Calculated properties

Tl3(BH4)Br2 in P3m1, no. 156
functional: G0W0 with the Wannier-Mott model (from r2SCAN)
remark: with the binding by the Wannier-Mott model
calculated optical gap by G0W0 and the Bethe-Salpeter equation: 4.08 eV

KB5C in Pnma, no. 62
functional: G0W0 with the Wannier-Mott model (from r2SCAN)
remark: with the binding by the Wannier-Mott model
calculated optical gap by G0W0 and the Bethe-Salpeter equation: 2.25 eV

Li2B5N5(BH4)2 in P1
functional: G0W0 with the Bethe-Salpeter equation (from r2SCAN)
calculated optical gap by G0W0 and the Bethe-Salpeter equation: 5.98 eV
energy of the lowest direct exciton by G0W0 and the Bethe-Salpeter equation: 5.98 eV
calculated binding energy of the exciton that the optical gap counts: 1.05 eV

strontium metagermanate in P-1, no. 2
functional: G0W0 with the Bethe-Salpeter equation (from r2SCAN)
remark: estimated for the indirect exciton, with the direct one at 5.88 eV
calculated optical gap by G0W0 and the Bethe-Salpeter equation: 5.75 eV
experiment: SrGeO3 (cubic perovskite, Pm-3m): band gap = 2.7 eV

Sr4Al6O11Te in Cm
functional: G0W0 with the Bethe-Salpeter equation (from r2SCAN)
remark: estimated for the indirect exciton, with the direct one at 4.03 eV
calculated optical gap by G0W0 and the Bethe-Salpeter equation: 3.62 eV

RbMgH3 in Pm-3m
functional: G0W0 with the Bethe-Salpeter equation (from r2SCAN)
remark: estimated for the indirect exciton, with the direct one at 6.30 eV
calculated optical gap by G0W0 and the Bethe-Salpeter equation: 4.20 eV

SrPbAlNbO6 in F-43m, no. 216
functional: G0W0 with the Bethe-Salpeter equation (from r2SCAN)
calculated optical gap by G0W0 and the Bethe-Salpeter equation: 4.04 eV
energy of the lowest direct exciton by G0W0 and the Bethe-Salpeter equation: 4.09 eV
calculated binding energy of the exciton that the optical gap counts: 0.69 eV